We ran DFT-PBEsol on ZrMoSi [Pnma] (under biaxial strain of +1.5% in the (001) plane) and found that its electronic DOS in a window of about ±0.4 eV centered on the Fermi energy is 0.479 states/eV per atom, its strain-induced change in total energy is 8.161 meV per atom and its mean in-plane normal stress in the tension-positive convention is 5.302 GPa. We ran DFT-r2SCAN on beta-BaCu2S2 (ε_[110] = -1.5%, uniaxial) and found that its strain-induced change in total energy is 0.939 meV per atom and its σ (uniaxial, tension positive) is -1.021 GPa. We ran DFT-r2SCAN on Mg3SnPb2As3Sb3 [Cm] (at the lattice parameters of Cd3SnPb2As3Sb3) and found that its isotropic shear modulus μ (Hill approximation) is 16.81 GPa, its polycrystalline Young's modulus (Hill) is 43.55 GPa, its Poisson's ratio (Voigt–Reuss–Hill average) is 0.295, its speed of sound (longitudinal, polycrystalline) is 3.373 km s⁻¹, its vt (polycrystal) is 1.818 km s⁻¹ and its Debye temperature (elastic) is 189.3 K. We ran DFT (LDA) on half-Heusler NiMnSb [F-43m] (+2.25% biaxial (001) strain at constant perpendicular cell length) and found that its electronic DOS in a window of about ±0.2 eV centered on the Fermi energy is 0.253 states/eV per atom, its average vF is 7.870 10⁵ m/s, its DOS spin polarization near EF is 95.46 %, its highest spin moment of any atom is 3.749 μ_B, its strain-induced change in total energy is 14.75 meV per atom and its mean in-plane normal stress in the tension-positive convention is 6.285 GPa. In the lab, unstrained NiMnSb (F-43m) shows an ordered moment of 3.85 μB (for Mn, XMCD sum rules). We ran SevenNet-l3i5 (machine-learned potential) on VZnCd2Al3 [C2/m] and found that its volume is 18.1 Å^3/atom. We ran vdW-DF-C09 on Pb2LaTaO6 [R-3] and found that its volume is 15.4 Å^3/atom. When BaBi [P6_3/mmc] is calculated with vdW-DF-C09, the softest optical mode frequency at q = 0 (negative if unstable) is -38.18 cm^-1. We ran PBEsol+SOC on Ti3Cr2C2N3 [I4mm] (under 12 GPa) and found that its electronic DOS in a window of about ±0.2 eV centered on the Fermi energy is 0.482 states/eV per atom, its highest spin moment of any atom is 2.187 μ_B and its maximum on-site orbital magnetic moment (absolute value) is 0.035 μ_B.